DFT results

Task: estimate the MACE-MPA-0 (machine-learned potential) result for Pr₂NiTiO₆ (#225) (under an applied pressure of 8 GPa).
Answer: volume 11.6 Å³/atom

Task: estimate the LDA result for aluminium (Al).
Answer: transverse speed of sound in a polycrystal 3.535 km/s and elastic Debye temperature 469.4 K
In the lab, Al (Fm-3m) shows a transverse speed of sound of 3.04 km/s (polycrystal, 295 K) and a Debye temperature of 428 K (fcc).

Q: What does MS2 give for ScInN₂ (#59)?
A: The energy of formation is -0.92 eV/atom.

Task: estimate the SevenNet-l3i5 (machine-learned potential) result for copper(I) gallium oxide (CuGaO₂) (#160) (+1.2% (101̄0) biaxial strain).
Answer: energy relative to the unstrained cell 1.133 meV/atom and mean in-plane stress, positive in tension 1.244 GPa

Task: estimate the PET-OMat-S (machine-learned potential) result for HfTa₃NbC₅ (#44) (+1.5% equibiaxial strain in (001), other strain components zero).
Answer: energy relative to the unstrained cell 10.74 meV/atom and mean in-plane stress, positive in tension 9.701 GPa

Q: What does PBEsol give for a sheet of Bi4Sb2Te9 (-0.5% biaxial strain in its plane)?
A: The mean distance to the nearest neighbour is 3.035 Å, the height between the outermost atoms is 7.544 Å, the shortest distance from Te to its first shell of neighbours is 2.960 Å and the longest distance from Te to its first shell of neighbours is 3.229 Å.

Task: estimate the PBEsol result for 4H-SiC (P63mc) (-0.5% biaxial strain in the (0001) plane).
Answer: strain normal to the (0001) plane 0.106 %

Q: What does BLYP give for B₄NP₃ (#160) (remark: doubtful)?
A: The mean electron mass is 0.36 m_e.

Q: What does PET-OMat-S (machine-learned potential) give for Ba₂TiRuO₆ (#123) (-1.5% (001) biaxial strain)?
A: The volume is 12.9 Å³/atom.

Task: estimate the HSE06@PBE result for GeHfO₃ (#87) (under an applied pressure of 0.5 GPa).
Answer: calculated band gap 3.22 eV

Task: estimate the PBE result for niobium monophosphide (NbP) (#109) (+0.5% (001) biaxial strain).
Answer: calculated band gap 0.00 eV
As measured, unstrained NbP (non-centrosymmetric tetragonal, I41md) has a band gap of 0 eV (metallic, no gap).

Q: What does PBE+D3(BJ) give for CdSn₅O₆ (#8) (under uniaxial strain of -0.75% in the [100] direction)?
A: The longest distance from O to its first shell of neighbours is 2.336 Å and the mean transverse strain is 0.103 %.

Task: estimate the PBE result for TaWO₄ (#65).
Answer: lowest optical phonon at the zone centre (negative if imaginary) 123.3 cm⁻¹

Task: estimate the rev-vdW-DF2 result for ZrMo₃N₄ (#164) (under an applied pressure of 9 GPa).
Answer: density of states within about 0.2 eV of the Fermi level 0.378 states/eV per atom

Q: What does PBE give for Pt₂In₃ (#164)?
A: The volume is 20.8 Å³/atom.

Q: What does r2SCAN give for LaRhGe₃ (#107) (+2% equibiaxial strain in (001), other strain components zero)?
A: The mean distance to the nearest neighbour is 2.621 Å, the shortest distance from Ge to its first shell of neighbours is 2.427 Å and the longest distance from Ge to its first shell of neighbours is 2.775 Å.

Task: estimate the PBE result for YAg₂ (#139) (+2.25% shear deformation between [110] and [001]).
Answer: mean distance to the nearest neighbour 3.013 Å, shortest distance from Y to its first shell of neighbours 3.060 Å and longest distance from Y to its first shell of neighbours 3.102 Å

Q: What does PBEsol give for Hf2Zr3N5 (R-3m) (+3% biaxial strain in the (0001) plane)?
A: The density of states within about 0.2 eV of the Fermi level is 0.330 states/eV per atom.

Task: estimate the PBE result for AlGaZnO₄ (#160) (under uniaxial strain of -1.5% in the [112̄0] direction).
Answer: energy relative to the unstrained cell 1.031 meV/atom and uniaxial stress, positive in tension -1.974 GPa

Q: What does PBE+D3(BJ) give for AuBiS₂ (#156)?
A: The energy of formation is -0.01 eV/atom.

Task: estimate the PET-OMAD-S (machine-learned potential) result for ZrNb₂MoN₄ (#164) (-1% (112̄0) biaxial strain).
Answer: volume 10.7 Å³/atom

Q: What does HSE06 give for Cs₂LiSbBr₆ (#38) (+2.25% shear deformation between [001] and [100])?
A: The calculated band gap is 0.94 eV.

Q: What does PBEsol give for VTi₂C₂N (#164) (with the lattice vectors of HfTi₂C₂N)?
A: The mean distance to the nearest neighbour is 2.177 Å and the mean distance from the V site to its 6 nearest neighbours is 2.168 Å.

Q: What does PBE give for barium manganese arsenide (BaMn₂As₂) (#139) (ferromagnetic order)?
A: The lattice constant a is 3.898 Å, the lattice constant c is 13.48 Å, the density is 6.435 g/cm³ and the mean distance to the nearest neighbour is 2.607 Å.
In experiments on BaMn2As2 (tetragonal ThCr2Si2-type, I4/mmm), a = 4.168, c = 13.468 Å (300 K, neutron powder diffraction).